First-principles data

We ran optB86b-vdW on HoVO4 [I41/amd] and found that its elastic modulus C$_{33}$ is 316 GPa, its elastic modulus C$_{44}$ is 47.0 GPa and its elastic modulus C$_{66}$ is 18.0 GPa. When HoVO4 (I41/amd) is measured, the C33 is 310.5 GPa, the C44 is 48.5 GPa and the C66 is 16.07 GPa.